Computed values

Calculations on rhombohedral PbSi5N8 (No. 166) with MACE-MPA-0 (machine-learned potential) (remark: without LO-TO splitting) yield a highest Γ-point phonon frequency of 827 cm-1. With rev-vdW-DF2, we obtain for hexagonal RhCo (No. 187) (under biaxial strain of +1% in the (0001) plane) a volume per atom of 12.7 A^3/atom. Calculations on orthorhombic aluminium tantalate (No. 36) with HSE06@PBE yield a calculated energy gap of 5.10 eV. Calculations on rhombohedral InGaS3 (No. 148) (-0.75% axial strain in the [0001] direction) with PBE yield a calculated minimum direct band gap of 0.490 eV. Experiment gives unstrained InGaS3 (P61) a band gap of 2.73 eV (imaging spectroscopic ellipsometry).